Calculated properties

formula & space group & case & functional & remark & result & expt. \\
\hline
GaBiO₂S & P4mm & - & HSE & - & volume 16.1 Å³/atom & - \\
Heusler ScCu2In & Fm-3m & - & HSE12s & - & lowest optical phonon at the zone centre (negative if imaginary) 119.9 cm⁻¹ & - \\
CsNa2ScP2O8 & P-3m1 & - & GGA-PBEsol & - & lowest optical phonon at the zone centre (negative if imaginary) -132.1 cm⁻¹; mean electronic relative permittivity 3.043; long-wavelength refractive index (mean over directions) 1.744; birefringence (extraordinary less ordinary index) -0.026 & - \\
Al₄N₃P & Pm & - & HISS & - & theoretical band gap 2.09 eV & - \\
ZnAg₂Ca₃ & P2/m & - & r²SCAN & - & lattice constant a 5.193 Å; lattice constant b 3.641 Å; lattice constant c 8.284 Å; density 4.476 g/cm³; mean distance to the nearest neighbour 3.170 Å; mean distance from Ca to its 8 nearest neighbours 3.183 Å & - \\
Co₂CaSiSb & I4mm & (001) biaxial strain, ε = -2.4% & MACE-MPA-0 (machine-learned potential) & without LO-TO splitting & highest zone-center phonon 345 cm-1 & - \\
Ce2NBi & P4/nmm & - & GGA-PBEsol & - & formation energy -1.14 eV/atom & - \\
AlCu & P2/m & - & r²SCAN & - & volume 13.2 Å³/atom & AlCu (C2/m): volume = 14.03 Å³/atom (diffraction) \\